First-principles data

formula	symmetry	functional	remark	E_f [eV atom⁻¹]	measured
Cs4HfGeCl12	R-3m	LDA	doubtful: it includes the strain energy of another functional's geometry	-1.95	-
Cd₅HgS₃Te₃	P3m1, no. 156	PET-MAD-S 1.6 (machine-learned potential)	-	-0.56	-
Zr₃CN₂	Immm, no. 71	PBE	-	-1.53	-
Pb₂HfTiO₆	Amm2, no. 38	PBE	-	-2.45	-
Ag2PbSnS5	P3m1	rev-vdW-DF2	-	-0.26	-
TiNbMoSi6	P2	PBE	doubtful: it includes the strain energy of another functional's geometry	-0.53	-
quartz-type GeO₂	-	PBE	-	-1.61	formation enthalpy = -550 kJ/mol (298 K, thermochemical tables)
GeSiCSn	Pmm2, no. 25	PBE	-	0.42	-
AgInTe₂	P4̄m2, no. 115	AM05	doubtful: it includes the strain energy of another functional's geometry	-0.23	AgInTe2 (I-42d): formation enthalpy = -123 kJ/mol
BaPdO₂	P4/mmm, no. 123	MACE-MPA-0 (machine-learned potential)	-	-1.64	-
InSb	P4/mmm, no. 123	PBE	-	0.06	InSb (F-43m): formation enthalpy = -7.44 kcal/mol (298 K)
MoNb₂N₃	P3̄m1, no. 164	SevenNet-l3i5 (machine-learned potential)	doubtful: it relaxed to a cell whose proportions differ from the given one's by over 8%	-0.61	-